Computed values

HgSn4Se5 (space group I4/m, #87); PET-MAD-S 1.6 (machine-learned potential); bulk modulus: 52 GPa
Zn3Hg3SeTe5 (space group Pmm2); PBE0; calculated smallest direct gap: 1.396 eV
CdHg3O4 (space group Pm, #6), (010)-plane biaxial strain: +1%; DFT (LDA); volume: 15 Å³ per atom
SiC (space group Imm2, #44); DFT (r2SCAN); volume: 11 Å³ per atom [expt.: SiC (R3m): volume = 10.36 Å³/atom (diffraction)]
Sc2S3 (space group C2/c); HISS+SOC; calculated smallest direct gap: 2.509 eV [expt.: Sc2S3 (Fddd): band gap = 2.78 eV]
Al6Si5 (space group R-3c, #167); MACE-MPA-0 (machine-learned potential); bulk modulus: 74 GPa
Sr3Ag2Mg2P4 (space group P-3m1, #164), (10-10) biaxial strain, ε∥ = +2%, ε⊥ = 0; DFT-PBEsol (remark: without LO-TO splitting); highest zone-center phonon frequency: 320 cm⁻¹
Na4AuIBrCl (space group P2/m), +1.6% uniaxial strain along [001], other dimensions held; DFT (r2SCAN) (remark: without LO-TO splitting); highest zone-center phonon frequency: 195 cm⁻¹
K3Cu3P2 (space group R-3m, #166); PET-OMat-S+D3(BJ) (machine-learned potential) (remark: without LO-TO splitting); highest zone-center phonon frequency: 377 cm⁻¹
GeSi3C4 (space group P-4m2, #115), -3% strain applied along the [001] axis; DFT-PBEsol (remark: doubtful); static dielectric constant: 11
NiAuIn (space group Imma, #74); DFT-PBEsol; lattice constant a: 5.513 Å; lattice constant b: 6.576 Å; lattice constant c: 5.947 Å; density: 11.41 g/cm³; mean distance to the nearest neighbour: 2.610 Å
Ca2AlNbO6 (space group I4/m, #87), at the lattice parameters of Sr2AlNbO6; hybrid DFT (HSE06); calculated smallest direct gap: 4.811 eV